{"formula": "antifluorite Na2S", "sg": "Fm-3m", "case": "-1.6% biaxial strain in the (001) plane", "xc": "PET-OMat-S (machine-learned potential)", "atomic volume [Å3/atom]": 23.1, "lab value": "unstrained Na2S (Fm-3m): volume 23.39 Å³/atom (diffraction)"}
{"formula": "FeCoPtNi", "sg": "No. 47", "case": "+0.8% equibiaxial strain in (010)", "xc": "optB88-vdW", "atomic volume [Å3/atom]": 12.5}
{"formula": "CsNaPb2Br6", "sg": "P4/mmm", "xc": "GGA-PBEsol", "CBM effective mass [m_0]": 0.21}
{"formula": "ZrSiO", "sg": "No. 129", "xc": "GGA-PBEsol", "theoretical density [g/cm^3]": 5.755, "average nearest-neighbor distance ⟨dNN⟩ [Å]": 2.232, "lattice constant a [Å]": 3.279, "lattice constant c [Å]": 7.264, "mean bond length between the O site and its 5 nearest neighbours [Å]": 2.348}
{"formula": "anti-K2NiF4-type Ca4Bi2O", "case": "+1.5% uniaxial deformation along [001]", "xc": "MACE-MPA-0+D3(BJ) (machine-learned potential)", "atomic volume [Å3/atom]": 26.4}
{"formula": "Pd2AgAu", "sg": "No. 225", "xc": "GGA-PBEsol", "atomic volume [Å3/atom]": 15.7}
{"formula": "Al5P4As", "sg": "No. 82", "case": "[001] axis strained by +2.4%, remaining dimensions unchanged", "xc": "PBE+D3(BJ)", "calculated minimum direct energy gap [eV]": 1.857}
{"formula": "Ti5S2Se8", "sg": "No. 164", "xc": "PBE+D3(BJ)", "E_form [eV atom⁻¹]": -1.19}
{"formula": "Ta3WC4", "sg": "R-3m", "xc": "r²SCAN", "calculated energy gap [eV]": 0.00}
{"formula": "Y2V17B3", "sg": "No. 166", "xc": "GGA-PBE", "magnetic moment per atom [Bohr magnetons per atom]": 0.00}
{"formula": "MgCaCl2Br2", "sg": "No. 8", "xc": "PBE+D3(BJ)", "theoretical density [g/cm^3]": 3.024, "average nearest-neighbor distance ⟨dNN⟩ [Å]": 2.612, "lattice constant a [Å]": 12.38, "b-axis length [Å]": 3.918, "lattice constant c [Å]": 6.848, "β angle of the conventional unit cell [degrees]": 102.7}
{"formula": "MgCdSn2O4", "sg": "Amm2", "xc": "MACE-MPA-0 (machine-learned potential)", "remark": "doubtful: it relaxed to a cell whose proportions differ from the given one's by over 8%", "atomic volume [Å3/atom]": 17.0}
{"formula": "Cr2MoO9", "sg": "No. 65", "case": "with the lattice vectors of W2MoO9", "xc": "TPSS", "electronic density of states near the Fermi level (within about 0.4 eV) [states/eV per atom]": 0.431, "degree of spin polarisation around EF [%]": -47.61, "highest spin magnetic moment among all atomic sites [Bohr magnetons]": 0.475}
{"formula": "Cu2PdH2", "sg": "No. 139", "xc": "WC", "electronic density of states near the Fermi level (within about 0.2 eV) [states/eV per atom]": 0.232}
{"formula": "Mn2Fe2PtNi5", "sg": "No. 99", "case": "+1% uniaxial deformation along [001]", "xc": "GGA-PBEsol", "electronic density of states near the Fermi level (within about 0.2 eV) [states/eV per atom]": 1.006, "degree of spin polarisation around EF [%]": -43.06, "highest spin magnetic moment among all atomic sites [Bohr magnetons]": 3.357}
{"formula": "SnGe2O6", "sg": "C222", "xc": "rigid-ion Morse (force field)", "atomic volume [Å3/atom]": 19.2}
{"formula": "TaNb5N6", "sg": "P-6m2", "xc": "GGA-PBE", "atomic volume [Å3/atom]": 10.7}
{"formula": "Mg2CdZnO4", "sg": "No. 123", "xc": "SevenNet-l3i5 (machine-learned potential)", "remark": "without LO-TO splitting", "maximum zone-center phonon frequency (no LO-TO splitting) [cm⁻¹]": 533}
{"formula": "KNaBr3", "sg": "No. 167", "xc": "revPBE+D3(BJ)", "remark": "doubtful: it includes the strain energy of another functional's geometry", "E_form [eV atom⁻¹]": -1.42}
{"formula": "BaSrHf2O6", "sg": "No. 123", "xc": "PET-MAD-S 1.6 (machine-learned potential)", "incompressibility [GPa]": 164}
{"formula": "Sn3PtS8", "sg": "No. 166", "case": "-0.8% equibiaxial strain in (0001)", "xc": "PET-OMAD-S (machine-learned potential)", "lowest zone-center optical phonon frequency (negative if imaginary) [cm⁻¹]": 58.34}
{"formula": "Ag2Cu2Al", "sg": "No. 160", "case": "+3.6% uniaxial deformation along [0001]", "xc": "GGA-PBEsol", "atomic volume [Å3/atom]": 14.6}
{"formula": "V2WMoS8", "sg": "No. 25", "case": "+1.6% (010) biaxial strain, out-of-plane dimension fixed", "xc": "PBE+D3(BJ)", "calculated energy gap [eV]": 0.00}
{"formula": "In2AsSb", "sg": "R-3m", "xc": "PET-OMat-S (machine-learned potential)", "atomic volume [Å3/atom]": 26.2}